With DFT (PBE), we obtain for trigonal HfGeSi₂O₈ in P3m1 (remark: doubtful: it includes the strain energy of another functional's geometry) a ΔHf of -2.5 eV atom⁻¹.

With rev-vdW-DF2, we obtain for rhombohedral SrZrBi₂ intermetallic in R3̄m a near-Fermi-level density of states (DOS, window half-width ≈ 0.2 eV) of 0.262 states/eV per atom and a mean carrier speed at the Fermi energy of 5.614 10⁵ m/s.

With DFT (PBE), we obtain for L12 MnPt₃ in Pm3̄m (at 3 gigapascals) a volume of 15 Å3/atom. Experimentally, MnPt3 (Pm-3m) at ambient pressure has a volume of 14.83 Å³/atom (diffraction).

With DFT (PBE), we obtain for LaMnZn2 in P4/mmm (-0.75% biaxial strain in the (001) plane) a total magnetic moment per atom of 0.8 μB/atom.

Calculations on rock-salt PbSe with PET-OMat-S (machine-learned potential) yield a volume of 30 Å3/atom. When it is measured, the volume is 28.67 Å³/atom (298 K, diffraction).

With DFT (PBE), we obtain for trigonal ScGa₂AlN₄ (scandium gallium aluminum nitride) in P3m1 a mh* (harmonic average over directions) of 0.574 m_0, an arithmetic mean of the Voigt and Reuss shear moduli of 74.54 GPa, a Hill Young's modulus EH of 194.0 GPa, a second-order elastic constant C11 of 289.1 GPa and a second-order elastic constant C12 of 105.2 GPa.

With DFT-LDA, we obtain for orthorhombic MgCd₃S₂Se₂ in Amm2 a volume of 25 Å3/atom.

With SevenNet-l3i5 (machine-learned potential), we obtain for tetragonal In₂Al₅Sb₇ (indium aluminum antimonide) in I4̄m2 a second-order elastic constant C44 of 18.42 GPa.

Calculations on Cu2MnSnS4 in I-42m (on the lattice of Cu2MnSnSe4) with RPBE yield a total magnetic moment per atom of 0.6 μB/atom. Measurements on unstrained Cu2MnSnS4 (I-42m) find a saturation moment per atom of 0.5875 μB (in a saturating field, 1.4 K, vibrating-sample magnetometry).

Calculations on cubic LiAg₃ intermetallic in Pm3̄m with r2SCAN meta-GGA yield a crystallographic density Dx of 8.302 g/cm3, a mean NN distance of 2.859 Å, a lattice constant a of 4.044 Å and a mean distance d_avg of the 12 nearest atoms from the Ag site of 2.859 Å.

With SevenNet-l3i5 (machine-learned potential), we obtain for W4GaSe8 in F-43m a bulk elastic modulus of 81 GPa.

Calculations on SnCuO2 in P4mm with r2SCAN+rVV10 yield a near-Fermi-level density of states (DOS, window half-width ≈ 0.2 eV) of 0.381 states/eV per atom and a mean carrier speed at the Fermi energy of 3.756 10⁵ m/s.

With DFT (PBE), we obtain for cubic ZrC a ΔHf of -0.9 eV atom⁻¹. When it is measured, the formation enthalpy is -188 kJ/mol (298 K).

With PET-OMat-S (machine-learned potential), we obtain for monoclinic ordered RuGe₀.₂₅Si₀.₇₅ in Pm an arithmetic mean of the Voigt and Reuss shear moduli of 96.97 GPa, a Hill Young's modulus EH of 251.6 GPa, a Voigt-Reuss-Hill Poisson ratio ν_VRH of 0.297, a longitudinal sound velocity vl (polycrystalline) of 6.351 km/s, a speed of sound (shear waves, polycrystal) of 3.410 km/s and a Debye temperature derived from elastic moduli of 470.7 K.

Calculations on trigonal ordered PbSi₀.₅Ge₁.₅ in P3m1 with PET-MAD-S 1.6 (machine-learned potential) (remark: without LO-TO splitting) yield a highest-frequency Γ mode without LO–TO splitting of 313 1/cm.

With DFT (PBEsol), we obtain for tetragonal SnO₂ (tin oxide) in I4/m a ΔHf of -1.7 eV atom⁻¹. As measured, SnO2 (rutile, P42/mnm) has a formation enthalpy of -138.8 kcal/mol.

Calculations on trigonal BeZnSe₂ (beryllium zinc selenide) in P3m1 with DFT (PBE) yield a lowest optical-branch frequency at the BZ center (negative for an imaginary mode) of 71.11 1/cm and a mean electronic dielectric constant ε∞ of 6.486.

With DFT (PBE), we obtain for monoclinic Ni₄Au₂Si₇ (nickel gold silicide) in C2/m a largest local magnetic moment (spin contribution) of 0.000 μ_B.

With PET-OMAD-S (machine-learned potential), we obtain for trigonal ordered Sn₀.₂₅Ge₀.₇₅ in P3̄m1 (remark: without LO-TO splitting) a highest-frequency Γ mode without LO–TO splitting of 264 1/cm.

Calculations on WC-type NbN (at 8 gigapascals) with DFT (PBE) yield a near-Fermi-level density of states (DOS, window half-width ≈ 0.2 eV) of 0.113 states/eV per atom.

Calculations on monoclinic Al₇GaN₄P₄ in Pm (at 4 gigapascals) with HSEsol yield a calculated lowest direct bandgap of 0.376 eV.

Calculations on rhombohedral Sb₂SeTe₂ in R3m with PBE+D3(BJ) yield a lattice constant a of 4.194 Å, a lattice parameter c of 29.10 Å, a crystallographic density Dx of 6.492 g/cm3 and a mean NN distance of 2.954 Å.

With PBE+U, we obtain for Co2VMoO8 in C2/m a largest local magnetic moment (spin contribution) of 2.830 μ_B.

With MACE-MPA-0 (machine-learned potential), we obtain for cubic ZrO2 in Fm-3m (at 9 GPa) a volume of 11 Å3/atom. In the lab, ZrO2 (Fm-3m) at ambient pressure shows a volume of 11.34 Å³/atom (diffraction).

With HSE06 hybrid DFT, we obtain for orthorhombic ordered Si₀.₅Ge₀.₅ in Imm2 a calculated lowest direct bandgap of 0.994 eV.

With EAM (force field), we obtain for rhombohedral Ni₃Pb₂ intermetallic in R3̄m a second-order elastic constant C11 of 83.56 GPa, a second-order elastic constant C12 of 84.78 GPa, a second-order elastic constant C13 of 65.93 GPa, a second-order elastic constant C33 of 96.37 GPa and a second-order elastic constant C44 of 14.44 GPa.

With PET-OMat-S (machine-learned potential), we obtain for monoclinic Hf₅SnN₆ (hafnium tin nitride) in C2/m (remark: without LO-TO splitting) a highest-frequency Γ mode without LO–TO splitting of 511 1/cm.

Calculations on monoclinic ordered Sn₀.₂₅Si₀.₇₅O₂ in C2 with DFT (PBEsol) yield a crystallographic density Dx of 2.962 g/cm3, a mean NN distance of 1.651 Å, a lattice constant a of 7.192 Å, a b lattice parameter of 7.150 Å, a lattice parameter c of 7.216 Å and a β (conventional cell) of 90.40 deg.

With HSE06@PBE, we obtain for cubic Na₃AsS₄ in I4̄3m (using the Na₃PS₄ cell parameters) a calculated lowest direct bandgap of 2.480 eV.

With r2SCAN meta-GGA, we obtain for Mg6CdZnO8 in Cmmm (remark: doubtful) a mh* (harmonic average over directions) of 0.711 m_0.

With PBE+U, we obtain for cubic NaSr₄V₃O₁₂ (sodium strontium vanadium oxide) in Im3̄m a ΔHf of -2.8 eV atom⁻¹.

With DFT (PBEsol), we obtain for a sheet of Sn2ZrS6 (on the lattice of Sn2GeS6) an electron affinity χ of 5.8 eV.